Calculated properties

## ordered BaZr0.75Ti0.25O3 in P4/mmm, #123
hybrid DFT (HSE06) results
calculated band gap: 3.33 eV

## rucklidgeite (PbBi2Te4)
hybrid DFT (HSE06) results
calculated band gap: 0.80 eV
expt.: band gap = 0.23 eV (an indirect gap, at 17 K, by angle-resolved photoemission, on a single crystal)

## arsenic triselenide in Pnma, #62
HSE06+D3 results
calculated band gap: 1.19 eV
expt.: As2Se3 (amorphous): optical gap = 1.75 eV (approximate)

## Na2ZnGeO4 in Pc, #7
hybrid DFT (HSE06) results
calculated band gap: 4.54 eV

## Cd6SbO8 in Fm-3m, #225
DFT (r2SCAN) results
calculated band gap: 0.00 eV

## dysprosium niobate in I41/a, #88
hybrid DFT (HSE06) results
remark: 4f levels left out
calculated band gap: 5.58 eV
expt.: DyNbO4 (monoclinic fergusonite, C2/c): band gap = 4.93 eV (powder, UV-vis diffuse reflectance)

## YCuW2O8 in P2/c
hybrid DFT (HSE06) results
calculated band gap: 2.45 eV

## LaI2Br in Cmcm, #63
HSE06+D3 results
calculated band gap: 3.02 eV

## HgIn4Te2Se in P2/m, #10
HSEsol results
calculated band gap: 0.00 eV

## monoclinic zirconia in P21/c, #14
hybrid DFT (HSE06) results
calculated band gap: 5.29 eV
expt.: band gap = 5.5 eV

## YFeSbO6 in C2, #5
hybrid DFT (HSE06) results
calculated band gap: 2.24 eV

## Cu3NbSe2S2 in Cmm2
DFT (r2SCAN) results
calculated band gap: 1.63 eV

## KNaTiO3 in C2/c, #15
hybrid DFT (HSE06) results
calculated band gap: 5.44 eV

## MgAl2GeN4 in I-42m, #121
hybrid DFT (HSE06) results
calculated band gap: 4.70 eV

## double perovskite Sr2CdWO6 in P21/c, #14
DFT (r2SCAN) results
calculated band gap: 3.66 eV

## nitrosyl bromide in Pnma, #62
hybrid DFT (HSE06) results
calculated band gap: 2.43 eV